Ba1 K1 Li2 Te4 (I4mm); r²SCAN; volume: 31.6 Å³ per atom
B4 Fe2 Ta1 V3 (Amm2); r²SCAN; volume: 9.9 Å³ per atom
HfOsGe (Pnma); PBE; volume: 16.8 Å³ per atom
perovskite HoVO3; r2SCAN+U; volume: 11.1 Å³ per atom; vs experimental value: volume = 11.35 Å³/atom (diffraction)
Li1 O5 V2 (C2); r2SCAN+U; volume: 12.1 Å³ per atom; vs experimental value: Li1 O5 V2 (Cmcm): volume = 12.53 Å³/atom (diffraction)
Ba2 C6 Fe1 N6 (P-3); r2SCAN+rVV10; volume: 14.9 Å³ per atom
Cs2 F1 K1 O5 Os1 (P4mm); r²SCAN; volume: 19.8 Å³ per atom
rubidium lithium molybdate (RbLiMoO4) (I-4); r²SCAN; volume: 18.5 Å³ per atom